Compound & Symmetry & Case & Theory & Result & experiment \\
\hline
TaCo2Cu & P3m1 & - & DFT (PBEsol) & cell length a 2.654 Å; cell length c 8.375 Å; ρ 11.78 g/cm3; average nearest-neighbor distance ⟨d_NN⟩ 2.491 Å; closest atom–atom distance 2.394 Å & - \\
VSeTe & P-3m1 & - & PBE+D3(BJ) & cell length a 3.413 Å; cell length c 12.89 Å; ρ 6.574 g/cm3; average nearest-neighbor distance ⟨d_NN⟩ 2.548 Å; mean interlayer spacing ⟨d⟩ 6.447 Å & - \\
TaAs2 & C2/m & - & DFT (r2SCAN) & cell length a 9.370 Å; unit cell dimension b 3.419 Å; cell length c 7.803 Å; ρ 10.13 g/cm3; average nearest-neighbor distance ⟨d_NN⟩ 2.603 Å; cell angle beta (conventional cell) 119.8 deg & a = 9.338, b = 3.385, c = 7.757 Å (monoclinic NbAs2-type, single crystal, 300 K, single-crystal X-ray diffraction, on the paper's own axes), density 10.34 g/cm³ (NbAs2 type, X-ray density, X-ray diffraction) \\
CdSb-type ZnSb & - & Sn incorporated on the Sb sublattice, substituted fraction x = 1/16 & DFT (r2SCAN) & cell length a 6.211 Å; unit cell dimension b 7.755 Å; cell length c 8.111 Å; average bond length at the dopant site (5 nearest neighbors) 2.726 Å; change in average atomic volume -0.123 % & - \\
Li7Ag2N3 & R-3m & - & DFT (PBE) & cell length a 6.338 Å; cell length c 12.22 Å; ρ 3.589 g/cm3; average nearest-neighbor distance ⟨d_NN⟩ 2.057 Å; mean interatomic distance between silver and its 2 nearest neighbouring atoms 2.094 Å & - \\
ordered Cd0.5Hg0.5Se0.25Te0.75 & P3m1 & - & DFT (PBEsol) & cell length a 4.522 Å; cell length c 14.82 Å & - \\
MgSeO4 & Cmcm & S incorporated on the Se sublattice, substituted fraction x = 1/6 & DFT (PBE) & cell length a 5.456 Å; unit cell dimension b 8.285 Å; cell length c 6.677 Å; average bond length at the dopant site (4 nearest neighbors) 1.498 Å; change in average atomic volume -1.470 % & - \\
ordered Zr0.5Ti0.5O2 & I-4m2 & Sc incorporated on the Ti sublattice, -1% biaxial strain in the (001) plane, 1/5 doping & DFT (PBEsol) & cell length a 3.848 Å; cell length c 10.38 Å; average bond length at the dopant site (6 nearest neighbors) 2.071 Å; change in average atomic volume 1.282 % & - \\